Simulation summary

Crystal	Space group	Case	Functional	V/N [Å³/atom]	lab value
cubic InLi2Rh	F-43m	-	r2SCAN	15.4	-
rhombohedral AlS (aluminum monosulfide)	R3m	-	r²SCAN+D4	21.9	-
rhombohedral CrP2Se6	R3	-	r²SCAN+rVV10	24.3	-
hexagonal InN2Zr3	P-6m2	-	r2SCAN	15.6	-
monoclinic MoNb2O6	P2_1/c	-	r²SCAN+rVV10	11.4	-
Ag7Cr8Hf8SnS32	Fmm2	-	r2SCAN	20.7	-
trigonal Al2Si2Sr	P-3m1	-	r2SCAN	22.6	-
monoclinic La2Ru2Y3	C2/c	-	r2SCAN	27.7	-
orthorhombic AuGeTe	Pmn2_1	-	r²SCAN+rVV10	25.6	-
trigonal SrTe5Zn4	P3m1	-	r²SCAN+rVV10	31.6	-
monoclinic Cd2Hg2Te5Zn	C2	-	r²SCAN+rVV10	33.2	-
orthorhombic Al3Mn2Pa3	Cmcm	-	r2SCAN	20.2	-
hexagonal YZn5	P6/mmm	-	r2SCAN	16.6	volume = 17.00 Å³/atom (diffraction)
cubic Y2Ir2O7 (yttrium iridate)	Fd-3m	-	r²SCAN+rVV10	11.8	-
monoclinic NiO4Ta	P2/c	-	r2SCAN	10.3	-
orthorhombic As2Ba2Zn	Ibam	-	HSE06	30.8	volume = 30.14 Å³/atom (200 K, diffraction)
triclinic Mg2O24S5SeSn2	P1	-	r²SCANh	13.6	-
CuHg2InS4	Pmn21	-	r²SCAN+rVV10	23.2	-
Lu(SeO3)F	P21/m	-	r2SCAN	16.0	-
cubic HN8Zr8	F-43m	without spin polarization	r2SCAN	11.5	-
orthorhombic Bi2O6Te	Cmce	-	r²SCAN+rVV10	13.2	-
rhombohedral FY6	R-3	without spin polarization	r2SCAN	28.5	-
rhombohedral SbSiTe3	R-3	-	r²SCAN+rVV10	32.4	-
monoclinic Ba2Ir2Sn	C2/c	-	r2SCAN	27.1	-